| Compound | Space group | System | Theory | Result | expt. |
|---|---|---|---|---|---|
| fcc copper | - | treated as non-magnetic | r²SCAN+rVV10 | volume 11.3 Å³/atom | Cu (Fm-3m): volume 11.50 Å³/atom (diffraction) |
| YMgCo2Ni2 | Imm2 | (100) surface plane, slab: large | DFT-r2SCAN | adsorption energy of COOH by r2SCAN -2.46 eV; adsorption energy of HCOO by r2SCAN -3.33 eV; adsorption energy of COOH less that of HCOO by r2SCAN 0.868 eV | - |
| ordered Ge0.5Si0.5O2 | P3121 | - | DFT-HSE06 | calculated band gap 6.45 eV | - |
| Sr3Ge2As4 | C2/c | - | DFT-r2SCAN | volume 28.0 Å³/atom | Sr3Ge2As4 (P21/c): volume 27.21 Å³/atom (diffraction) |
| K2AgVS4 | Fddd | - | r²SCAN+rVV10 | volume 25.3 Å³/atom | volume 26.18 Å³/atom (diffraction) |
| famatinite-type Cu3SbSe4 | - | (102) surface plane | DFT-r2SCAN | adsorption energy of whole H2O in r2SCAN -0.45 eV | - |
| Ba16PbMn7I48 | P-1 | - | r²SCAN+U+rVV10 | density 5.08 g/cm³; energy above competing phases 6 meV/atom | - |
| Ni3RhGe4 | Pm | - | DFT-r2SCAN | volume 13.8 Å³/atom | - |
| Zn3TeSe2 | Cc | (22-1) surface plane | r²SCAN+rVV10 | surface energy 0.63 J/m2 | - |
| ScRhSb | F-43m | elements: Sb and Sc | DFT-r2SCAN | energy of the cheapest swap of Sb and Sc 1.97 eV | - |
| TmGaS3 | Ama2 | - | r²SCAN+rVV10 | barrier to sliding 2.77 meV/Å²; barrier to sliding, at the harder gap if there are two 2.77 meV/Å² | - |
| Sc2VTe4 | C2/m | - | DFT-r2SCAN | volume 27.8 Å³/atom | - |